Calculated properties

r²SCAN run on A15 Cr3Ge finished: highest mode slope = 8.6 cm-1/GPa, highest mode Gruneisen parameter = 2.13, least Gruneisen parameter of modes from 50 cm-1 = 1.29, bulk modulus = 70 GPa
r²SCAN run on ZnBeS2 (space group Cm) finished: highest mode slope = 8.0 cm-1/GPa, highest mode Gruneisen parameter = 1.24, least Gruneisen parameter of modes from 50 cm-1 = -0.7, bulk modulus = 87 GPa
r²SCAN run on K3BiO3 (space group I-43m) finished: highest mode slope = 7.6 cm-1/GPa, highest mode Gruneisen parameter = 0.38, least Gruneisen parameter of modes from 50 cm-1 = 0.0, bulk modulus = 29 GPa
r²SCAN run on dihafnium sulfide (Hf2S) (space group P6_3/mmc) finished: highest mode slope = 4.1 cm-1/GPa, highest mode Gruneisen parameter = 1.78, least Gruneisen parameter of modes from 50 cm-1 = 0.4, bulk modulus = 139 GPa
r²SCAN run on melilite-type Ca2BeSi2O7 finished: highest mode slope = 4.3 cm-1/GPa, highest mode Gruneisen parameter = 0.50, least Gruneisen parameter of modes from 50 cm-1 = 0.19, bulk modulus = 118 GPa
r²SCAN run on Pt2In3 (space group P-3m1) finished: highest mode slope = 3.2 cm-1/GPa, highest mode Gruneisen parameter = 2.33, least Gruneisen parameter of modes from 50 cm-1 = 1.8, bulk modulus = 128 GPa
r²SCAN run on Cr3Si-type V3Ge finished: highest mode slope = 3.3 cm-1/GPa, highest mode Gruneisen parameter = 2.33, least Gruneisen parameter of modes from 50 cm-1 = 0.6, bulk modulus = 197 GPa; vs lab value: bulk modulus = 176.7 GPa (A15, 4 K, adiabatic)
r²SCAN run on CaPtSb (space group Pnma) finished: highest mode slope = 4.7 cm-1/GPa, highest mode Gruneisen parameter = 1.97, least Gruneisen parameter of modes from 50 cm-1 = 0.9, bulk modulus = 89 GPa
r2SCAN+rVV10 run on CdInSbS (space group R3m) finished: highest mode slope = 6.8 cm-1/GPa, highest mode Gruneisen parameter = 1.25, least Gruneisen parameter of modes from 50 cm-1 = 0.7, bulk modulus = 50 GPa
r²SCAN run on C15 ZrMo2 (space group Fd-3m) finished: highest mode slope = 3.5 cm-1/GPa, highest mode Gruneisen parameter = 2.15, least Gruneisen parameter of modes from 50 cm-1 = 0.2, bulk modulus = 196 GPa; vs lab value: bulk modulus = 200.4 GPa
r²SCAN run on Ba2MnZn2As2O2 (space group I4/mmm) finished: highest mode slope = 6.4 cm-1/GPa, highest mode Gruneisen parameter = 1.03, least Gruneisen parameter of modes from 50 cm-1 = 0.69, bulk modulus = 63 GPa
r²SCAN run on thortveitite (scandium pyrosilicate) finished: highest mode slope = 5.2 cm-1/GPa, highest mode Gruneisen parameter = 0.76, least Gruneisen parameter of modes from 50 cm-1 = -2.04, bulk modulus = 171 GPa
r2SCAN+rVV10 run on Ba3Ge2N2 (space group P2_1/m) finished: highest mode slope = 6.1 cm-1/GPa, highest mode Gruneisen parameter = 0.45, least Gruneisen parameter of modes from 50 cm-1 = 0.43, bulk modulus = 46 GPa
r²SCAN run on Ba3Al10GeO20 (space group C2/m) finished: highest mode slope = 5.4 cm-1/GPa, highest mode Gruneisen parameter = 0.77, least Gruneisen parameter of modes from 50 cm-1 = -0.2, bulk modulus = 136 GPa
r²SCAN run on Li4Al3Ge3O12Br (space group P-43n) finished: highest mode slope = 3.4 cm-1/GPa, highest mode Gruneisen parameter = 0.21, least Gruneisen parameter of modes from 50 cm-1 = -1.1, bulk modulus = 56 GPa
r2SCAN+U run on Sr5Mn5O13 (space group P4/m) finished: highest mode slope = 8.6 cm-1/GPa, highest mode Gruneisen parameter = 1.68, least Gruneisen parameter of modes from 50 cm-1 = 0.76, bulk modulus = 132 GPa
r²SCAN run on LiNb2O5 (space group Cmcm) finished: highest mode slope = 3.9 cm-1/GPa, highest mode Gruneisen parameter = 0.64, least Gruneisen parameter of modes from 50 cm-1 = -0.8, bulk modulus = 129 GPa
r²SCAN run on ZnAlON (space group Pmc2_1) finished: highest mode slope = 6.8 cm-1/GPa, highest mode Gruneisen parameter = 1.52, least Gruneisen parameter of modes from 50 cm-1 = -0.68, bulk modulus = 172 GPa
r²SCAN run on SrGeOSe2 (space group P2_12_12_1) finished: highest mode slope = 8.5 cm-1/GPa, highest mode Gruneisen parameter = 0.26, least Gruneisen parameter of modes from 50 cm-1 = -0.7, bulk modulus = 24 GPa
r²SCAN run on MgF2 (space group Pa-3) finished: highest mode slope = 5.3 cm-1/GPa, highest mode Gruneisen parameter = 1.31, least Gruneisen parameter of modes from 50 cm-1 = -0.9, bulk modulus = 116 GPa; vs lab value: bulk modulus = 123 GPa (PdF2 type)
r²SCAN run on Ga2MoO6 (space group P4_2/mnm) finished: highest mode slope = 4.9 cm-1/GPa, highest mode Gruneisen parameter = 1.27, least Gruneisen parameter of modes from 50 cm-1 = -4.6, bulk modulus = 218 GPa
r2SCAN+U run on perovskite YTiO3 (space group Pnma) finished: highest mode slope = 4.5 cm-1/GPa, highest mode Gruneisen parameter = 1.29, least Gruneisen parameter of modes from 50 cm-1 = 0.19, bulk modulus = 186 GPa; vs lab value: bulk modulus = 163 GPa (orthorhombic perovskite (GdFeO3 type), 295 K, synchrotron powder XRD in diamond-anvil cell)
r2SCAN+rVV10 run on Sr6Te3Se2S (space group C2/m) finished: highest mode slope = 7.1 cm-1/GPa, highest mode Gruneisen parameter = 1.55, least Gruneisen parameter of modes from 50 cm-1 = -0.2, bulk modulus = 42 GPa
r2SCAN+rVV10 run on AgCuHgGeSe4 (space group I-4) finished: highest mode slope = 5.9 cm-1/GPa, highest mode Gruneisen parameter = 1.36, least Gruneisen parameter of modes from 50 cm-1 = 0.1, bulk modulus = 62 GPa